Simulation summary

SnScAgSe₄ (space group Imma, orthorhombic) by r2SCAN meta-GGA => V/N 25.7 Å3/atom
Ti₁₀O₁₉ (space group C2/m, monoclinic) by r2SCAN meta-GGA => V/N 11.9 Å3/atom
AlIn₄N₅ (space group I-4, tetragonal) by r2SCAN meta-GGA => V/N 14.4 Å3/atom
BeIrTi₂ (space group Fm-3m, cubic) by r2SCAN meta-GGA => V/N 14.1 Å3/atom
Al2V4O9 (space group P321) by r2SCAN meta-GGA => V/N 9.5 Å3/atom
full-Heusler SnHfNi₂ (space group Fm-3m, cubic) by r2SCAN meta-GGA => V/N 15.1 Å3/atom; vs experiment: volume = 15.19 Å³/atom (diffraction)
Zr₂RbOTe₂ (space group P4/mmm, tetragonal) by r2SCAN+rVV10 => V/N 26.8 Å3/atom
Sc₃CsTe₅ (space group C2/m, monoclinic) by r2SCAN meta-GGA => V/N 33.7 Å3/atom
Lu₅Sb₂Te₂ (space group I4/mmm, tetragonal) by r2SCAN+rVV10 => V/N 26.9 Å3/atom
Hf3Ti5Al (space group P-62c) by r2SCAN meta-GGA => V/N 18.9 Å3/atom
Al₂TeS₄ (space group I4/m, tetragonal) by r2SCAN meta-GGA => V/N 23.9 Å3/atom
Pt₂RhP₆ (space group Pbca, orthorhombic) by r2SCAN meta-GGA => V/N 15.5 Å3/atom
InPtPdLi₂ (space group R3m, rhombohedral) by r2SCAN meta-GGA => V/N 15.6 Å3/atom
TaTe4 (space group P4/ncc) by r2SCAN+rVV10 => V/N 29.6 Å3/atom; vs experiment: TaTe4 (P4cc): volume = 28.89 Å³/atom (diffraction)
Hg₄Ge₂₃ (space group Pm-3n, cubic) by r2SCAN meta-GGA => V/N 22.5 Å3/atom
Ca2CdO3 (space group P-3m1) by r2SCAN+rVV10 => V/N 13.3 Å3/atom
ThAsI (space group Pnma) by r2SCAN+rVV10 => V/N 33.2 Å3/atom
scheelite HoAsO₄ by r2SCAN+rVV10 => V/N 11.3 Å3/atom
Ni₂Mg₃ (space group P4/mbm, tetragonal) by r2SCAN meta-GGA => V/N 16.0 Å3/atom
NbNiBa₂O₆ (space group R-3m, rhombohedral) by r2SCAN+U => V/N 13.7 Å3/atom
Ni₁₂ZrHf₁₁ (space group Imm2, orthorhombic) by r2SCAN meta-GGA => V/N 16.0 Å3/atom
Rh₃Ru (space group Pm-3m, cubic) by r2SCAN meta-GGA => V/N 13.7 Å3/atom
FeTaP (space group Pnma, orthorhombic) by r2SCAN+rVV10 => V/N 12.3 Å3/atom
CuCd2GaS4 (space group I-42m) by r2SCAN meta-GGA => V/N 21.8 Å3/atom
LuBi (space group P63/mmc) by r2SCAN+rVV10 => V/N 30.0 Å3/atom
Tc₄GeAs₆Te (space group Pm, monoclinic) by DFT-LDA => V/N 17.4 Å3/atom
Ir₁₇Ru₁₀ (space group F-43m, cubic) by r2SCAN meta-GGA => V/N 14.0 Å3/atom
LaVO4 (space group I41/a) by r2SCAN meta-GGA => V/N 13.5 Å3/atom; vs experiment: LaVO4 (P21/c): volume = 13.90 Å³/atom (293 K, diffraction)
Ag₇GeS₆ (space group P2₁3, cubic) by r2SCAN meta-GGA => V/N 20.4 Å3/atom
CuCl₂ (space group Cmc2₁, orthorhombic) by HSE06+D3 => V/N 20.3 Å3/atom; vs experiment: CuCl2 (C2/m): volume = 21.92 Å³/atom (diffraction)
AlMgF₅ (space group C2/c, monoclinic) by r2SCAN meta-GGA => V/N 11.2 Å3/atom
SnBeF₄ (space group Cm, monoclinic) by r2SCAN+rVV10 => V/N 13.8 Å3/atom